DFT results

orthorhombic MgCd4S2Se3 (#44), biaxially strained by +1.5% in the (001) plane | DFT (r2SCAN) (remark: without LO-TO splitting) | top optical phonon: 322 cm-1
tetragonal Ba2HFBr2 (#115) | DFT-PBEsol | lowest optical phonon at the zone centre (negative if imaginary): 73.23 cm⁻¹ | mean electronic relative permittivity: 3.782 | long-wavelength refractive index (mean over directions): 1.945 | birefringence (extraordinary less ordinary index): -0.004
monoclinic CsKAgSb (#11) | MACE-MPA-0 (machine-learned potential) (remark: without LO-TO splitting) | top optical phonon: 189 cm-1
CaTaO3 (P4/mbm) | hybrid DFT (HSE06) | energy of formation: -2.85 eV/atom
tetragonal CoPdCu2N (#123) | OFR2 | density of states within about 0.2 eV of the Fermi level: 0.542 states/eV per atom | spin polarisation near the Fermi level: -60.69 % | largest spin moment on one atom: 1.338 μB
trigonal TiP2O6F2 (#164), biaxially strained by +1.5% in the (0001) plane | r²SCAN+D3(BJ) | volume: 12.7 Å³/atom
cubic Ag3AsSe4 (#215), biaxially strained by -1.6% in the (111) plane | DFT (r2SCAN) (remark: without LO-TO splitting) | top optical phonon: 238 cm-1
tetragonal zircon BiVO4 (I41/amd), +0.8% uniaxial strain along [100] | PBE0 (remark: without LO-TO splitting) | top optical phonon: 904 cm-1; vs expt.: unstrained BiVO4 (I41/amd): highest zone-centre phonon 858 cm⁻¹ (Raman)
tetragonal RbLiCdS2 (#119) | DFT-PBEsol | static permittivity: 11.0
Ta4MoW (Cmmm) | DFT (r2SCAN) | density of states within about 0.4 eV of the Fermi level: 0.914 states/eV per atom | highest zone-centre vibration of the computed cell: 221.0 cm⁻¹ | energy of mixing from Ta5W and Mo5W in the Cmmm structure: -31.55 meV/atom
trigonal CsTlTiF6 (#149) | PET-MAD-S 1.6 (machine-learned potential) | lowest optical phonon at the zone centre (negative if imaginary): -44.39 cm⁻¹
AgHg2BSe4 (I-4), +0.8% biaxial strain in the (001) plane | DFT (r2SCAN) (remark: without LO-TO splitting) | top optical phonon: 526 cm-1
monoclinic ZrSSe (#11), biaxially strained by -1.5% in the (100) plane | GW (G₀W₀@PBE) | calculated smallest direct gap: 1.291 eV
monoclinic Cs2LaBiS4 (#10) | WC | calculated smallest direct gap: 2.156 eV
InGaSSe (P63mc) | rVV10 | shear modulus (Hill average): 14.73 GPa | Young's modulus (Hill average): 37.97 GPa | elastic constant C11: 70.94 GPa | elastic constant C12: 21.66 GPa | elastic constant C13: 13.97 GPa
orthorhombic Be2Hg2STe3 (#25) | r²SCAN0 | calculated smallest direct gap: 1.903 eV